We ran DFT (PBE) on α′-Ag3In [Pm-3m] and found that its bulk modulus is 80 GPa. We ran DFT (PBEsol) on gallium aluminum phosphide (GaAlP2) [P-4m2] and found that its bulk modulus is 86 GPa. When Si2GeSn [P-4m2] (-1% biaxial strain in the (001) plane) is calculated with DFT (PBEsol), the bulk modulus is 73 GPa. We ran DFT (PBEsol) on hexagonal tantalum diboride and found that its bulk modulus is 319 GPa. Experimentally, it has a bulk modulus of 336.3 GPa (AlB2-type hexagonal, powder, equation of state from high-pressure X-ray diffraction). When L12 YPt3 [Pm-3m] is calculated with DFT (PBEsol), the bulk modulus is 198 GPa. When wurtzite SiGe is calculated with DFT (PBEsol), the bulk modulus is 82 GPa. When calcium cadmium oxide (CaCdO2) [P4/mmm] is calculated with PET-OMAD-S (machine-learned potential), the bulk modulus is 123 GPa. We ran DFT (PBEsol) on ZnCdTe2 [P-4m2] and found that its bulk modulus is 46 GPa. We ran PET-OMAD-S (machine-learned potential) on SrAgTeF [P4/nmm] and found that its bulk modulus is 51 GPa. We ran PET-OMAD-S (machine-learned potential) on MgZnTe2 [R3m] and found that its bulk modulus is 40 GPa. When zircon-type lutetium orthophosphate (at 6 GPa) is calculated with PET-OMAD-S (machine-learned potential), the bulk modulus is 193 GPa. In the lab, LuPO4 (I41/amd) at ambient pressure shows a bulk modulus of 169.3 GPa (Hill average of elastic constants measured by Brillouin scattering). When GaSb (gallium antimonide) (-1% uniaxial strain along [001]) is calculated with DFT (PBEsol), the bulk modulus is 53 GPa. As measured, unstrained GaSb (zincblende, F-43m) has a bulk modulus of 57 GPa.